Simulation summary

At the r2SCAN+SOC level, CaLa2Ga3 (P4/mmm) shows a formation energy per atom of -0.57 eV per atom.

At the HLE17 level, Sr2ZrO3F2 (P4/nmm) (on the lattice of Sr2TiO3F2) shows a calculated VBM–CBM gap of 4.60 eV.

According to MACE-MPA-0 (machine-learned potential), CoRuPd4Al6 (I4/mmm) has a G_H of 64.68 GPa, a polycrystalline Young's modulus (Hill) of 171.7 GPa, a highest zone-center phonon frequency of the computed cell of 335.4 cm⁻¹, a VRH Poisson's ratio of 0.327, a longitudinal sound velocity v_l (polycrystalline) of 5.794 km/s and a transverse sound velocity v_t of the polycrystalline aggregate of 2.937 km/s.

According to DFT-r2SCAN, Nb3Cu (Cmmm) has an electron-phonon mass enhancement parameter λ of 0.616 and a mean free path of electrons at room temperature of 4.683 nm.

According to PET-OMAD-S (machine-learned potential), ReIr5 (Cmmm) (remark: without LO-TO splitting) has a highest optical phonon frequency at Γ of 206 cm⁻¹.

According to optB88-vdW, Cr6PdPtN2 (Fm-3m) has a D(E) averaged from about 0.2 eV below to about 0.2 eV above E_F of 1.391 states/eV per atom.

At the DFT-PBEsol level, CaTe (Pmmn) shows a mean atomic volume of 46.0 Å³ per atom. Experiment gives CaTe (Fm-3m) a volume of 31.93 Å³/atom (diffraction).

According to DFT-HSE06, InGaAlAs3 (Cm) has an effective mass of electrons of 0.07 m0.

According to PET-OMat-S (machine-learned potential), Ti5Nb (Cmmm) has a formation energy per atom of 0.07 eV per atom.

According to DFT-HSE06, Ru2B (Pnnm) has a mean atomic volume of 11.5 Å³ per atom.

According to r2SCAN+SOC, CaPdAlSi2 (I-4m2) has a D(E) averaged from about 0.2 eV below to about 0.2 eV above E_F of 0.208 states/eV per atom.

At the DFT-r2SCAN level, Nb2Ru (P4/mmm) shows a D(E) averaged from about 0.2 eV below to about 0.2 eV above E_F of 0.810 states/eV per atom.